We ran GGA-PBE on Sn$_2$Rb$_2$H$_5$Br (space group P4/mmm, No. 123) (P = 2 GPa) and found that its calculated band gap is 0.00 eV.
Experiment gives CuAl2 (I4/mcm) a volume of 14.96 Å³/atom (diffraction). We ran MACE-MPA-0 (machine-learned potential) on copper dialuminide (space group I4/mmm, No. 139) and found that its volume is 14.6 Å³ per atom.
When MoWS$_2$Se$_2$ (space group P-6m2, No. 187) ((0001) plane strained biaxially by -1.5%) is calculated with DFT-LDA, the volume is 17.7 Å³ per atom.
When GeSi$_3$O$_8$ (space group Cmmm, No. 65) ((001) plane strained biaxially by -0.8%) is calculated with GGA-PBEsol, the mean electron effective mass is 0.43 electron masses.
We ran revTPSS on the hafnium tantalum carbide HfTa$_5$C$_6$ (space group P-3m1, No. 164) (remark: doubtful: it includes the strain energy of another functional's geometry) and found that its formation energy is -0.81 eV per atom.
We ran rev-vdW-DF2 on MnPTe$_3$ (space group C2/m, No. 12) ((001) plane strained biaxially by -3%) and found that its volume is 25.4 Å³ per atom.
When the yttrium scandium aluminum nitride YScAl$_2$N$_4$ (space group Pmm2, No. 25) (-3% (001) biaxial strain, out-of-plane dimension fixed) is calculated with DFT-LDA, the calculated smallest direct gap is 0.583 eV.
When the cesium sodium sulfide CsNa$_3$S$_2$ (space group C2/m, No. 12) is calculated with GGA-PBEsol (remark: doubtful), the hole mass (harmonic mean over directions) is 3.697 m_e.
We ran GGA-PBEsol on the tantalum niobium tungsten sulfide TaNbW$_2$S$_8$ (space group Pm, No. 6) and found that its formation energy is -0.73 eV per atom.
We ran MACE-MPA-0 (machine-learned potential) on LuScTa2O8 (space group P2) and found that its bulk modulus is 159 GPa.
When the yttrium iron antimonide YFe$_2$Sb$_2$ (space group I4/mmm, No. 139) is calculated with GGA-PBE, the volume is 20.9 Å³ per atom.
When intermetallic Mo$_2$Co (space group Fm-3m, No. 225) (P = 10 GPa) is calculated with GGA-PBE, the lattice constant a is 5.651 Å, the density is 9.234 g/cm³, the mean distance to the nearest neighbour is 2.447 Å, the shortest distance from Co to its first shell of neighbours is 2.447 Å, the longest distance from Co to its first shell of neighbours is 2.447 Å and the change in volume is -4.373 %.